First-principles data

| crystal | symmetry | measured | theory | result |
|---|---|---|---|---|
| RbYbBr3 | #221 | - | r²SCAN+SOC | E_form -2.38 eV per atom |
| C40 WAl2 | - | a = 4.742, c = 6.606 Å (X-ray diffraction) | r2SCAN | cell length a 4.834 Å; unit cell dimension c 6.756 Å; mass per unit volume 8.664 g/cc; mean nearest-neighbor separation 2.645 Å |